Simulation summary

rhombohedral Hf3N2 [R3m, #160]
functional: M11-L
calculated band gap: 0.00 eV

rhombohedral Ga4C3 [R-3m, #166], -1.6% equibiaxial strain in (0001)
functional: GW (G0W0 from r²SCAN)
calculated band gap: 0.84 eV

cubic La3YO [Pm-3m, #221], pressure: 0.5 GPa
functional: PBEsol+SOC
calculated band gap: 0.00 eV

Cu2Ga2Se3S [C2], at 2 GPa
functional: hybrid DFT (HSE06)
calculated band gap: 1.66 eV
measured: CuGaS0.5Se1.5 (alloy, I-42d) at ambient pressure: band gap 1.87 eV (experimental value quoted from Samanta)

BaCaIr2Ge6 [Amm2], at 9 GPa
functional: HSEsol+SOC
calculated band gap: 0.00 eV

triclinic Bi3SbS4Br4 [P1, #1], +2.4% equibiaxial strain in (100)
functional: HSE06+D3(BJ)
calculated band gap: 1.95 eV

MgZnSi2P4 [I-4], on the lattice of CdZnSi2P4
functional: rVV10
calculated band gap: 1.44 eV

trigonal Zn2Hg2SeTe3 [P3m1, #156], under biaxial strain of -2.4% in the (10-10) plane, other dimensions fixed
functional: HISS
calculated band gap: 0.70 eV

orthorhombic LaYZnAl [Imm2, #44]
functional: hybrid DFT (HSE06)
calculated band gap: 0.00 eV

chalcopyrite AgAlSe2 [I-42d]
functional: r²SCAN+D3(BJ)-ATM
calculated band gap: 1.83 eV
measured: band gap 2.55 eV (chalcopyrite)

monoclinic TaNbAsSb [Pc, #7]
functional: HISS
calculated band gap: 0.00 eV

cubic CsGaH4 [F-43m, #216]
functional: hybrid DFT (HSE06)
calculated band gap: 5.84 eV

InAlN2 [R-3m], +1.6% biaxial strain in the (11-20) plane
functional: DSH
calculated band gap: 2.84 eV
measured: Al0.5In0.5N (alloy, wurtzite, P63mc): optical gap 2.56 eV (film, sputtered on sapphire, degenerate n-type 10^20-10^21 cm-3, Burstein-Moss shifted)

rock-salt indium monotelluride, +1.5% [001]/[110] shear strain
functional: hybrid DFT (HSE06)
calculated band gap: 0.00 eV
measured: unstrained InTe (tetragonal TlSe-type, I4/mcm): band gap 0.4 eV (77 K, scanning tunnelling spectroscopy)

monoclinic In3GaTeS3 [Pm, #6], +1% equibiaxial strain in (001)
functional: hybrid DFT (HSE06)
calculated band gap: 1.87 eV

zinc-blende cadmium sulfide [F-43m, #216], uniaxial [110] strain of -2%
functional: hybrid DFT (HSE06)
calculated band gap: 1.84 eV
measured: unstrained CdS (sphalerite, F-43m): band gap 2.4 eV

GaAlBSb3 [Imm2]
functional: DFT (r2SCAN)
calculated band gap: 0.22 eV

rhombohedral YTiN2 [R-3m, #166], in the unit cell of YHfN2
functional: MS-PBEl
calculated band gap: 0.00 eV

trigonal Nb2ZrTiN4 [P3m1, #156]
functional: HSEsol
calculated band gap: 0.00 eV

hexagonal BaAuSn [P-6m2, #187]
functional: hybrid DFT (HSE06)
calculated band gap: 0.00 eV

trigonal Co2Zn2Ge [P-3m1, #164]
functional: HISS
calculated band gap: 0.00 eV

rhombohedral Ba2OsBiO6 [R-3, #148], pressure: 6 GPa
functional: mBEEF
remark: not the ground state
calculated band gap: 0.80 eV

rhombohedral molybdenum disulfide, uniaxial [1-100] strain of +1%
functional: DFT (LDA)
calculated band gap: 0.67 eV

rhombohedral CoMoF6 [R-3, #148]
functional: optB88-vdW
remark: not the ground state
calculated band gap: 0.00 eV

Si3C [P3m1], at 9 GPa
functional: DFT (LDA)
calculated band gap: 0.00 eV

hexagonal Na3Ba3P2Sb [P-62m, #189]
functional: hybrid DFT (HSE06)
calculated band gap: 1.59 eV

CuPt-ordered InAlP2, uniaxial [0001] strain of -1%
functional: optB88-vdW
calculated band gap: 1.46 eV
measured: Al0.5In0.5P (alloy, F-43m): smallest direct gap 2.69 eV (film, 5 K)

tetragonal Na2BaSrSb2 [P-4m2, #115], in the unit cell of Na2BaSrAs2
functional: hybrid DFT (HSE06)
calculated band gap: 1.83 eV

tetragonal SrCuGe2Si [I4mm, #107]
functional: HSEsol
calculated band gap: 0.00 eV

orthorhombic GaAlNP [Pmc2_1, #26], pressure: 6 GPa
functional: HSEsol
calculated band gap: 1.07 eV

rhombohedral MgHg2ZnSe4 [R3m, #160], in the unit cell of MgHg2ZnS4
functional: hybrid DFT (HSE06)
calculated band gap: 1.25 eV

Ir2Cu [I4/mmm]
functional: DFT (LDA)
calculated band gap: 0.00 eV